| Formula | Symmetry | System | Method | Volume per atom [Å³/atom] | lab value |
|---|---|---|---|---|---|
| InAlPAs | P3m1 | +1.5% uniaxial strain along [1-100] | GFN1-xTB (tight binding) | 23.7 | - |
| ScRh4Al3 | R-3m | - | HISS | 13.8 | - |
| RhNi₅MnTa | No. 47 | - | PET-OMat-S (machine-learned potential) | 12.3 | - |
| Cu2ZnSiS4 | Pc | -3% biaxial strain in the (001) plane | MACE-MPA-0 (machine-learned potential) | 17.9 | unstrained Cu2ZnSiS4 (Pmn21): volume 18.26 Å³/atom (296 K, diffraction) |